Calculated properties

With r²SCAN, we obtain for GdMgBO₄ (Pnma) (remark: the magnetic order is undecided) a maximum local moment m_max of 6.86 μ_B, a magnetization of 0.00 T and an energetic preference for ferromagnetism over the lowest-lying alternative ordering of 0.0 meV per magnetic atom.
With r²SCAN, we obtain for the Sr-Os-Al compound SrOsAl₄ (Pmma) a magnetic moment of 0.00 μ_B/atom.
Calculations on titanium tantalum tin carbide (Ti₂TaSn₂C₂) (R3̄m) with r²SCAN yield a D_calc of 8.47 g/cm^3, a cohesive energy of 6.21 eV/atom and a DOS at EF of 0.327 per eV per atom.
With HSE06, we obtain for iridium tantalum oxide (IrTaO₄) (I4₁md) a mean atomic volume of 11.3 Å³/atom.
Calculations on Nb8Co7Ge8 (F-43m) with r²SCAN yield a heat of formation of -0.43 eV/atom.
With GGA-PBEsol, we obtain for a (001)-oriented surface of Co₁₀Ni₂BP₁₁ (Pm) (without spin polarization) a surface energy σ of 1.60 J m-2.
Calculations on gadolinium aluminate (P6₃/mmc) with an estimate of Ce³⁺'s light (PBEsol ΔSCF and a learned potential's force constants, scaled to measurement) yield an est. Ce(III) 5d-to-4f transition energy in emission of 2.92 eV.
With r²SCAN, we obtain for the (110) surface of CuZn26O27 (I4/mmm) a surface energy σ of 0.83 J m-2.